| Crystal | Symmetry | Case | lab value | Functional | Volume [Å³/atom] |
|---|---|---|---|---|---|
| NaCl-type ScSb | - | - | volume 25.14 Å³/atom (diffraction) | r2SCAN | 26 |
| TiO$_{2}$-II | Pbcn | under biaxial strain of +1.5% in the (010) plane | unstrained TiO2 (P42/mnm): volume 10.40 Å³/atom (diffraction) | GFN1-xTB (tight binding) | 9 |
| cubic TcO$_{2}$ | Fm-3m | - | - | PBE | 10 |
| monoclinic ordered Ge$_{0.5}$Si$_{2.5}$N$_{4}$ | Pm | under biaxial strain of -2% in the (001) plane | - | r2SCAN | 10 |
| orthorhombic As$_{2}$Se$_{5}$ | Fdd2 | - | - | PET-OMAD-S (machine-learned potential) | 29 |
| orthorhombic Re$_{2}$FeCu | Pmm2 | uniaxial strain ε = -3.6% along [001] | - | PBE | 13 |
| orthorhombic ordered Zr$_{0.25}$Ti$_{0.75}$Si | Cmc2$_{1}$ | under biaxial strain of -3% in the (100) plane | - | PET-OMat-S (machine-learned potential) | 15 |
| orthorhombic In$_{2}$AlN$_{3}$ | Cmc2$_{1}$ | at a pressure of 10 GPa | - | SevenNet-0 (machine-learned potential) | 13 |